## fergusonite LaNbO4
r2SCAN meta-GGA results
volume: 14.0 Å³ per atom
experiment: volume 13.85 Å³/atom (diffraction)

## Ca2YN2 (P-3m1, trigonal)
r2SCAN meta-GGA results
volume: 19.9 Å³ per atom

## r-BN (R3m, rhombohedral)
r2SCAN meta-GGA results
volume: 9.3 Å³ per atom
experiment: BN (F-43m): volume 5.91 Å³/atom (diffraction)

## MgNb2Si2 (P4/mbm, tetragonal)
r2SCAN meta-GGA results
volume: 16.0 Å³ per atom

## Rb4Zn6Ga4SnBi8Sb4 (I-42m, tetragonal)
r2SCAN meta-GGA results
volume: 30.4 Å³ per atom

## Cs7Rb2AuO (Cmcm)
r2SCAN meta-GGA results
volume: 78.8 Å³ per atom

## AlSiCN (P3m1, trigonal)
r2SCAN meta-GGA results
volume: 10.4 Å³ per atom

## Sr21Nd6O26 (I4/mmm)
r2SCAN meta-GGA results
volume: 17.2 Å³ per atom